Calculated properties

| Crystal | Space group | System | experiment | Functional | Result |
|---|---|---|---|---|---|
| Al2CO(110) surface | No. 33 | - | - | DFT-r2SCAN | surface energy 1.82 J/m2 |
| AcS2 | No. 2 | start: r²SCAN | - | GW (G0W0 from r2SCAN) | calculated band gap 1.77 eV |
| Au2TaF3 | P1 | - | - | DFT-r2SCAN | density 11.02 g/cm³; energy above competing phases 62 meV/atom; cohesive energy 4.95 eV/atom; states at Fermi level 0.15 per eV per atom |
| MnAs2 | Pnnm | - | - | DFT-PBEsol | volume 15.3 Å³/atom |
| CsAu | P-43n | - | CsAu (Pm-3m): optical gap = 2.6 eV (optical absorption) | DFT-HSE06 | calculated least direct gap 1.77 eV; calculated band gap with spin-orbit coupling 1.57 eV |
| LiCa4B3N6(110) surface | No. 229 | - | - | DFT-r2SCAN | surface energy 1.37 J/m2 |
| ZrW2O7 | P-1 | - | - | r2SCAN+rVV10 | formation energy -2.69 eV/atom |
| Be15SiB2C6 | Imm2 | - | - | DFT-r2SCAN | bulk modulus 192 GPa |
| Cs3AuPb2Sn2 | No. 59 | - | - | r2SCAN+rVV10 | formation energy -0.39 eV/atom |
| BaHfWO6 | Pc | - | - | DFT-r2SCAN | formation energy -3.13 eV/atom |
| Zn7Be7Se10S4 | No. 43 | - | - | DFT-r2SCAN | bulk modulus 76 GPa |
| K23Zr12ClO36 | No. 1 | - | - | DFT-HSE06 | formation energy -2.50 eV/atom |
| Sr16V8O31 | No. 1 | - | - | r2SCAN+U | volume 13.6 Å³/atom |
| AuAs3(102) surface | No. 122 | - | - | r2SCAN+rVV10 | surface energy 0.42 J/m2 |
| TiV2O5 | No. 2 | - | - | r2SCAN+U | largest atomic moment 1.43 μB; magnetisation 0.00 T; lead of parallel spins over the best other order -18.3 meV per magnetic atom |
| B2O3 | No. 9 | - | B2O3 (amorphous): optical gap = 7.2 eV | DFT-HSE06 | calculated band gap 10.46 eV |
| Ir2WO6(10-2) surface | No. 13 | - | - | DFT-r2SCAN | surface energy 1.37 J/m2 |
| MgSc2NbO5N(112) surface | No. 1 | - | - | DFT-r2SCAN | surface energy 1.48 J/m2 |
| CuTiS2 | No. 160 | - | - | r2SCAN+rVV10 | net magnetic moment 0.00 μB/atom |
| CsClO4 | No. 85 | - | - | a learned potential, harmonic, on a structure that the potential relaxed and DFT didn't | lowest optical phonon at Γ (negative if imaginary) by a learned potential 47 cm⁻¹; highest phonon at Γ without the LO shift by a learned potential 1144 cm⁻¹; lowest phonon among the waves that double the cell (negative if imaginary) by a learned potential 32 cm⁻¹; most imaginary phonon (negative, or 0 if there is none) by a learned potential 0 cm⁻¹; top of the phonon spectrum by a learned potential 1185 cm⁻¹; mean phonon frequency by a learned potential 440 cm⁻¹ |
| YSbSe4 | No. 11 | - | - | r2SCAN+rVV10 | density 5.54 g/cm³; energy above competing phases 55 meV/atom; cohesive energy 3.99 eV/atom |
| Ni4Pd11In | No. 139 | - | - | DFT-r2SCAN | density 11.11 g/cm³; energy above competing phases 19 meV/atom; cohesive energy 4.26 eV/atom; states at Fermi level 0.81 per eV per atom |
| Bi4Se5 | P21/m | - | - | r2SCAN+rVV10 | net magnetic moment 0.00 μB/atom |
| SrTi11O20 | No. 2 | - | - | r2SCAN+U | formation energy -3.26 eV/atom |